DFT results

r²SCAN run on Na2ZnSiS4 [No. 82] finished: static εr = 8.4
PBEsol run on YSc2InN4 [No. 160] finished: static εr = 50.5
r²SCAN run on Ga2Al2BP5 [No. 160], +1.5% biaxial strain in the (10-10) plane (remark: doubtful) finished: static εr = 10.6
r²SCAN+D3(BJ)-ATM run on Rb2PdF3Cl [No. 38] finished: static εr = 4.8
PBEsol run on α-gallium oxide [No. 167], +4.5% uniaxial strain along [1-100] finished: static εr = 16.5; vs experiment: Ga2O3 (alpha, corundum, R-3c): static permittivity = 12.14 (film, in the basal plane, 300 K, infrared ellipsometry with LST relation)
r²SCAN run on Ba2ScO3Cl [No. 129] finished: static εr = 16.2
r²SCAN run on BeNaAgSiSe4 [No. 82] finished: static εr = 8.9
PBEsol run on InGa2Al3P6 [No. 115] finished: static εr = 11.8
PBEsol run on Sn2Nb2O7 [No. 12] finished: static εr = 46.3
PBEsol run on BaTiP2S8 [No. 147], +4.5% biaxial strain in the (0001) plane, other dimensions held (remark: doubtful) finished: static εr = 33.7
PBEsol run on alpha-silicon nitride [No. 159], +4.5% biaxial strain in the (11-20) plane, other dimensions held (remark: doubtful: the cell isn't fully relaxed) finished: static εr = 8.8; vs experiment: unstrained Si3N4 (α, P31c): static permittivity = 7.68 (CVD, at 35 GHz, density 3.15 g/cm3)
PBEsol run on BaCaZnSe3 [No. 63] finished: static εr = 13.4
PBEsol run on K3PSe3S [Cm] finished: static εr = 9.1
r²SCAN+D4 run on zinc-blende cadmium sulfide [No. 216] finished: static εr = 8.9; vs experiment: CdS (hexagonal, P63mc): static permittivity = 10 (at 1 MHz)
PBEsol run on Cs2MgPbSe2S2 [C2] (remark: doubtful) finished: static εr = 9.1
r²SCAN+D3(BJ) run on Al3GaP2As2 [No. 38], +1.6% uniaxial strain along [100] finished: static εr = 10.4